When SnCu<sub>2</sub>Ti (space group I4/mmm) is calculated with DFT-PBEsol, the atomic volume is 15 A^3/atom.
When Al3P2Sb (space group P3m1) (-2.4% uniaxial strain along [11-20]) is calculated with TPSS, the atomic volume is 23 A^3/atom.
We ran r²SCAN-L on ordered Rb0.8Li0.2H (space group R-3m, no. 166) and found that its atomic volume is 22 A^3/atom.
We ran PET-OMAD-S (machine-learned potential) on Al<sub>2</sub>CuV (space group P4/mmm) and found that its atomic volume is 13 A^3/atom.
When Hf4BN3 (space group Pm-3m) is calculated with PET-OMAD-S (machine-learned potential), the atomic volume is 12 A^3/atom.
In experiments on Au2CaSi2 (I4/mmm), the volume is 18.70 Å³/atom (diffraction). When Au<sub>2</sub>CaSi<sub>2</sub> (space group I4/mmm) is calculated with rSCAN, the atomic volume is 19 A^3/atom.
When Cd<sub>3</sub>Ir<sub>2</sub> (space group P-3m1) is calculated with vdW-DF-C09, the atomic volume is 19 A^3/atom.
When Pd<sub>2</sub>LaMg (space group R-3m) is calculated with r²SCAN+SOC, the atomic volume is 22 A^3/atom.
When Ta3W (space group Pm-3n) is calculated with TM, the atomic volume is 18 A^3/atom.
We ran r²SCAN+SOC on Mn<sub>2</sub>V<sub>3</sub>TaTi<sub>4</sub> (space group Amm2) and found that its atomic volume is 15 A^3/atom.
When AlInPAs (space group R3m) (at 3 GPa) is calculated with GFN1-xTB (tight binding), the atomic volume is 23 A^3/atom.
When unstrained Sr2CuO3 (Immm) is measured, the volume is 14.54 Å³/atom (diffraction). When Sr2CuO3 (space group Immm) (-2% uniaxial strain along [001]) is calculated with hybrid DFT (HSE06), the atomic volume is 14 A^3/atom.
When Al<sub>4</sub>SeS<sub>3</sub>Cl<sub>4</sub> (space group P1) is calculated with r²SCAN+D3(BJ), the atomic volume is 24 A^3/atom.
When Na2CaPbCl6 (space group R3) is calculated with vdW-DF3-opt1, the atomic volume is 27 A^3/atom.
We ran DFT-PBEsol on SrLaAg2Ga2 (space group P-3m1) (+2.4% uniaxial strain along [11-20]) and found that its atomic volume is 24 A^3/atom.
Measurements on unstrained Ga2O3 (C2/m) find a volume of 10.44 Å³/atom (273 K, diffraction). We ran MACE-MPA-0 (machine-learned potential) on Rh2O3(II)-type Ga<sub>2</sub>O<sub>3</sub> ([001] axis strained uniaxially by -2%) and found that its atomic volume is 10 A^3/atom.
We ran DFT-PBEsol on Zn<sub>4</sub>CuY (space group R3m) and found that its atomic volume is 16 A^3/atom.
When PbSnAcKSe<sub>4</sub> (space group I-4m2) is calculated with hybrid DFT (HSE06), the atomic volume is 31 A^3/atom.
We ran PET-MAD-S 1.6 (machine-learned potential) on Hf2Ti4CN5 (space group P3m1) and found that its atomic volume is 10 A^3/atom.
We ran MACE-MPA-0 (machine-learned potential) on ZnFe<sub>2</sub>VN (space group P4/mmm) (remark: not the ground state) and found that its atomic volume is 11 A^3/atom.
We ran DFT (r2SCAN) on AlNi<sub>2</sub>Ti (space group I4/mmm) and found that its atomic volume is 12 A^3/atom.
In the lab, unstrained GaSe (P63/mmc) shows a volume of 24.13 Å³/atom (diffraction). When β-GaSe (space group P63/mmc) (-1.5% uniaxial strain along [1-100]) is calculated with DFT (LDA), the atomic volume is 23 A^3/atom.
In the lab, Fe2P (P-62m) shows a volume of 11.46 Å³/atom (diffraction). When Fe2P (space group I4/mcm) is calculated with DFT (r2SCAN), the atomic volume is 11 A^3/atom.
We ran DFT (LDA) on ZnMgO<sub>2</sub> (space group R3m) (+1.2% biaxial strain parallel to (10-10)) and found that its atomic volume is 12 A^3/atom.